Computed values

compound  space group  measured  method  result
YPSe$_{3}$S  No. 2  -  DFT-HSE06  computed least direct gap 2.18 eV; computed band gap with spin-orbit coupling 2.09 eV
CaSbF$_{6}$  No. 148  -  DFT-r2SCAN  formation energy -3.01 eV per atom
AuRb$_{3}$H  No. 11  -  r2SCAN+rVV10  volume 46.0 Å³ per atom
YZnPO  P4/nmm  -  r2SCAN shifted to the HSE06 gap  computed onset above band gap 1.16 eV; onset of direct absorption at 10 per μm 3.49 eV; direct absorption at 589 nm 0.012 per μm; efficiency of an ideal solar cell 0.5 μm thick by direct absorption 3.4 %
Ir$_{2}$RhScB  No. 123  -  DFT-r2SCAN  mean Bader basin volume (Sc) 9.8 Å³; mean Bader basin volume (Rh) 16.3 Å³; mean Bader basin volume (Ir) 18.8 Å³; mean Bader basin volume (B) 5.5 Å³
Al$_{7}$FeBi$_{4}$O$_{18}$  No. 3  -  r2SCAN+U  computed least direct gap slope with log volume -0.31 eV; log moment slope with log volume 0.01; hydrostatic bulk modulus 116 GPa
platinum disulfide  No. 166  -  r2SCAN+rVV10  mean Bader basin volume (Pt) 15.8 Å³; mean Bader basin volume (S) 21.9 Å³
Mg$_{2}$Y  No. 62  Mg2Y (P63/mmc): volume 25.47 Å³/atom (diffraction)  DFT-r2SCAN  volume 25.8 Å³ per atom
Y5RuGe2  Pnma  -  DFT-r2SCAN  electrons per atom (filled shells, Y 4d) 2.0; band centre from the Fermi level (filled shells, Y 4d) -1.91 eV; electrons per atom (filled shells, Ru 4d) 7.6; band centre from the Fermi level (filled shells, Ru 4d) -2.17 eV; electrons per atom (filled shells, Ge 4s) 1.4; band centre from the Fermi level (filled shells, Ge 4s) -8.30 eV
K$_{3}$LiSe$_{2}$O$_{6}$  No. 164  -  r2SCAN shifted to the HSE06 gap  refractive index at 589 nm (across c) 1.75; refractive index at 589 nm (along c) 1.62
Tl$_{2}$Cu(SeO$_{4}$)$_{2}$·6H$_{2}$O  No. 14  -  DFT-r2SCAN  electron density of states mass 15 m_e; effective density of conduction states at 300 K 1.4e+21 per cm³; distance to the next conduction band of its spin 0.00 eV; distance to the conduction bottom of the other spin 2.10 eV; hole density of states mass 14 m_e; effective density of valence states at 300 K 1.3e+21 per cm³
ZnRu$_{2}$La$_{8}$  No. 12  -  DFT-r2SCAN  formation energy -0.18 eV per atom
TiVW6  P4/mmm  -  DFT-r2SCAN  volume 15.5 Å³ per atom
Cu5FeO8  F-43m  -  r2SCAN+U  elastic constant (C11) 254 GPa; elastic constant (C12) 158 GPa; elastic constant (C44) 76.4 GPa
Sr2Ni2Cu15  R-3m  -  DFT-r2SCAN  interband ε2 (0.5 eV) 96; interband ε2 (0.75 eV) 47; interband ε2 (1 eV) 36; interband ε2 (1.25 eV) 29; interband ε2 (1.5 eV) 21; interband ε2 (2 eV) 15
ZnCu$_{2}$O$_{4}$  No. 88  -  DFT-r2SCAN  distance to the next valence band 0.02 eV